Computed values

SevenNet-l3i5 (machine-learned potential) predicts that tetragonal TiTaPtAl₅ (#123) has a frequency of the lowest Γ-point optical mode (negative values denote imaginary frequencies) of -137.5 cm⁻¹.
PBEsol predicts that orthorhombic Ca₂PdO₄ (#65) has a frequency of the lowest Γ-point optical mode (negative values denote imaginary frequencies) of 127.8 cm⁻¹, an average high-frequency dielectric constant of 4.849 and a long-wavelength index of refraction (isotropic average) of 2.202.
WC gives K3H2F (P-3m1) a me* of 0.56 m_e.
HSE06+D3(BJ) predicts that triclinic CuC₂NH₂Br (#2) (+2.4% (010) biaxial strain, out-of-plane dimension fixed) has a calculated direct gap Eg,dir of 2.473 eV.
PET-OMAD-S (machine-learned potential) predicts that wurtzite GaN (P63mc) has a lattice thermal conductivity (κxx + κyy + κzz)/3 at 300 K of 209.5 W/m·K, a κL perpendicular to c at 300 K of 212.4 W/m·K, a c-axis lattice thermal conductivity at 300 K of 203.7 W/m·K and an average lattice thermal conductivity of the isotopically pure crystal at 300 K of 276.9 W/m·K. Measurements on it find a thermal conductivity of 230 W/(m K) (wurtzite), a thermal conductivity of 200 W/(m K) (single crystal, 1e+18 carriers per cm³, in the basal plane, 298 K, n-type, laser flash) and a thermal conductivity of 2 W/(cm K), or 200 W/(m K) (single crystal, 1e+18 carriers per cm³, along c, 298 K, n-type, laser flash).
PBEsol predicts that orthorhombic LaPt₅ (#65) has a DOS near EF (about ±0.4 eV) of 0.668 states/eV per atom.
r2SCAN+SOC predicts that orthorhombic MnNi₅ (#65) has a DOS near EF (about ±0.2 eV) of 0.681 states/eV per atom, a largest atomic spin magnetic moment of 3.623 Bohr magnetons and a maximum magnitude of the site-projected orbital moment of 0.043 Bohr magnetons.
HSE06 gives KRb3Pd2H4 (Amm2) (remark: doubtful: it includes the strain energy of another functional's geometry) an enthalpy of mixing ΔH_mix from the I4/mmm end members Rb₂PdH₂ and K₂PdH₂ of 3.360 meV per atom.
r2SCAN predicts that trigonal Mg₂Y₃Zn (#164) has a ΔHf of -0.19 eV/atom.
r2SCAN gives Sc2AlN3 (P21/m) an incompressibility of 224 GPa.
r2SCAN+SOC predicts that cubic MgRuPtAl (#216) has a DOS near EF (about ±0.2 eV) of 0.297 states/eV per atom and a ⟨vF⟩ of 8.097 10⁵ m/s.
r2SCAN+rVV10 gives trigonal Rh₃P₃ICl₅ (#157) (remark: doubtful: it includes the strain energy of another functional's geometry) a ΔHf of -0.89 eV/atom.
r2SCAN predicts that SrAg4Sb2 (R-3m) (+2% uniaxial strain along [11-20]) has a DOS near EF (about ±0.2 eV) of 0.116 states/eV per atom, an elastic strain energy of 1.133 meV per atom and a uniaxial stress (tension positive) of 0.972 GPa.
HSE06 gives monoclinic AgSeO₃ (#11) (+4.5% (001) biaxial strain, out-of-plane dimension fixed) a frequency of the lowest Γ-point optical mode (negative values denote imaginary frequencies) of -311.5 cm⁻¹.
PBEsol predicts that α-AgGaO2 (R-3m) (-2% uniaxial strain along [0001]) has an average volume per atom of 11.8 Å^3/atom. As measured, unstrained AgGaO2 (Pna21) has a volume of 13.59 Å³/atom (293 K, diffraction).
r2SCAN gives rhombohedral ordered Cd₀.₂₅Mg₀.₇₅Te (#160) an average volume per atom of 34.2 Å^3/atom.
HSE06 gives Ag2RhO2F (P-3m1) an average volume per atom of 12.6 Å^3/atom.
HSE06 predicts that LaHfP2 (R-3m) (on the lattice of SrHfP2) has a calculated electronic band gap of 0.00 eV.
PBEsol gives rhombohedral Be₃Zn₂SeTe₄ (#160) (remark: without LO-TO splitting) a top zone-centre optical mode of 521 cm⁻¹.
PET-OMat-S (machine-learned potential) predicts that ZnScInSSe3 (P1) has a ΔHf of -0.92 eV/atom.
SOGGA11 predicts that rhombohedral LaCa (#166) has a DOS near EF (about ±0.2 eV) of 1.934 states/eV per atom, a ⟨vF⟩ of 2.480 10⁵ m/s, a polarization-averaged intraband plasma energy of 3.484 eV, an in-plane Drude plasma frequency of 3.591 eV, a Drude plasma energy ħω_p along the c axis of 3.259 eV and a ρ0λ averaged over transport directions of 12.18 10⁻¹⁶ Ω m².
rVV10 predicts that hexagonal H (#194) (1 GPa) (remark: doubtful: two programs disagree under rVV10) has a frequency of the lowest Γ-point optical mode (negative values denote imaginary frequencies) of -179.5 cm⁻¹.
HSE06+BSE gives trigonal NaSrInF₆ (#149) (5 GPa) an Eb^exc of the direct-exciton ground state of 2.106 eV, an E_opt (first bright exciton) of 5.952 eV and a refractive index at λ = 589 nm from the Bethe–Salpeter equation of 1.524.
r2SCAN+SOC predicts that hexagonal Nb₂Si (#189) has a ΔHf of -0.55 eV/atom.
PBEsol predicts that rhombohedral RhAl₄ (#166) has a DOS near EF (about ±0.2 eV) of 0.504 states/eV per atom.
r2SCAN+D3(BJ) predicts that monoclinic Ga₂Se₂S₃ (#12) (remark: doubtful: the cell and its end members may not have kept one structure) has an enthalpy of mixing ΔH_mix from the C2/m end members Ga₂Se₅ and Ga₂S₅ of -2.338 meV per atom.
PBEsol gives tetragonal La₂Pd₂PSbO₂ (#99) (lattice fixed to that of La₂Pd₂PAsO₂) a frequency of the lowest Γ-point optical mode (negative values denote imaginary frequencies) of 60.98 cm⁻¹.
LDA predicts that hexagonal SrRhP (#187) (remark: doubtful) has a ⟨vF⟩ of 3.587 10⁵ m/s.
PBEsol gives HfTaNb7 (Cm) an average volume per atom of 17.9 Å^3/atom.
MACE-MPA-0 (machine-learned potential) gives Sc3Pd2Ni (P4/mmm) an average volume per atom of 17.4 Å^3/atom.
r2SCAN+SOC gives monoclinic La₆Sb₃Se₂S (#12) an average volume per atom of 31.6 Å^3/atom.
PET-MAD-S 1.6 (machine-learned potential) predicts that MgCuTeF (P4/nmm) has an average volume per atom of 16.8 Å^3/atom.